DFT results

RbPt₂S₃ (R-3m) by HSE06 hybrid DFT → calculated E_gap 2.15 eV
CsAu₃Se₂ (P-3m1) by HSE06 hybrid DFT → mean atomic volume 34.4 Å³ per atom [measured: volume 29.64 Å³/atom (diffraction)]
Li7MgN3 (R-3m), start: r²SCAN by GW (G0W0 from r²SCAN) → calculated E_gap 3.21 eV
TlNiCl₃ (Pm-3m) by r²SCAN+rVV10 → total magnetic moment per atom 0.00 μB per atom
CdInAlTe4 (P3m1) by HSE06 hybrid DFT → calculated E_gap 0.73 eV
α-Ga2O3 (R-3c) by r2SCAN meta-GGA → total magnetic moment per atom 0.00 μB per atom
NaAuSe₂ (P2₁/c) by HSE06 hybrid DFT → calculated E_gap 1.61 eV
BaAg₂SiTe₄ (I-42m) by HSE06 hybrid DFT → calculated minimum direct energy gap 0.79 eV, density ρ 5.71 g/cm^3
Pb₂IF₃ (P-3m1) by DFT (PBE) → calculated minimum direct energy gap 3.40 eV
BiCdS₂Cl (Pnma) by r²SCAN+rVV10 → calculated minimum direct energy gap 2.35 eV
WReCo₂Si₂ (Cmc2₁) by r2SCAN meta-GGA → density ρ 12.80 g/cm^3, ΔE vs. competing phases -5 meV/atom, cohesive energy Ec 6.06 eV per atom, DOS at the Fermi level 0.29 per eV per atom
Li₆GaSi (R3m) by r2SCAN meta-GGA (remark: the magnetic order is undecided) → maximum atomic magnetic moment μ_max 0.04 μ_B, magnetic polarization J 0.04 T, magnitude of the spin polarisation of the Fermi-level density of states 28 %, energy of the lowest non-ferromagnetic order relative to the ferromagnetic state 3 meV per magnetic atom
LaGaAl₃ (I4mm) by r2SCAN meta-GGA → mean atomic volume 20.7 Å³ per atom
Mn₂Ni₄InSn (R-3m) by r2SCAN meta-GGA → total magnetic moment per atom 1.15 μB per atom
Ti₃Sn (Pm-3n) by DFT (PBE) → mean atomic volume 18.0 Å³ per atom
V₃Ni₅B₁₂ (Pm) by r2SCAN meta-GGA → E_form -0.43 eV per atom
LiAsO₃ (Fddd) by r2SCAN meta-GGA → mean atomic volume 9.6 Å³ per atom [measured: LiAsO3 (R-3): volume 9.48 Å³/atom (diffraction)]
KBaNbS4 (I-4) by r²SCANh → E_form -1.59 eV per atom
Cs₂HgGePo₄ (I-42m) by r²SCAN+rVV10 → mean atomic volume 40.0 Å³ per atom
YBiSe₃ (Pna2₁) by r²SCAN+rVV10 → calculated E_gap 1.67 eV
Na3LuSb2 (Ibam) by r2SCAN meta-GGA → total magnetic moment per atom 0.00 μB per atom
BaSn₂As₂ (P-3m1) by r2SCAN meta-GGA → density ρ 5.46 g/cm^3, ΔE vs. competing phases 45 meV/atom, cohesive energy Ec 3.45 eV per atom
Sb₂Te₂S (P-3m1) by r²SCAN+D4 → total magnetic moment per atom 0.00 μB per atom
V(OH)F (Pmn2₁) by r2SCAN meta-GGA → calculated E_gap 1.93 eV
Cs₅LiS₃ (Pm) by r2SCAN meta-GGA → calculated minimum direct energy gap 2.23 eV
LaCo₂Si₃ (Cmcm) by r2SCAN meta-GGA → mean atomic volume 14.8 Å³ per atom
EuGa2H8 (I4/m) by r2SCAN meta-GGA → E_form -0.15 eV per atom
FeI₂ (P4₂/nmc) by r²SCAN+rVV10 → E_form -0.28 eV per atom [measured: FeI2 (P-3m1): formation enthalpy -25 kcal/mol (298 K)]
Cs₂Se (P4₂/mnm) by DFT (PBE) → total magnetic moment per atom 0.00 μB per atom
Cs₂ZnCo₂Se₄ (P4₂/nnm) by r²SCAN+rVV10 → maximum atomic magnetic moment μ_max 2.29 μ_B, magnetic polarization J 0.00 T, energy of the lowest non-ferromagnetic order relative to the ferromagnetic state -102 meV per magnetic atom
PrRe4Si2 (Pnnm) by DFT (PBE) (remark: 4f levels left out) → calculated E_gap 0.00 eV
Ca₃Fe₃O₈ (Cm) by r²SCAN+U → maximum atomic magnetic moment μ_max 3.85 μ_B, magnetic polarization J 0.29 T, energy of the lowest non-ferromagnetic order relative to the ferromagnetic state -147 meV per magnetic atom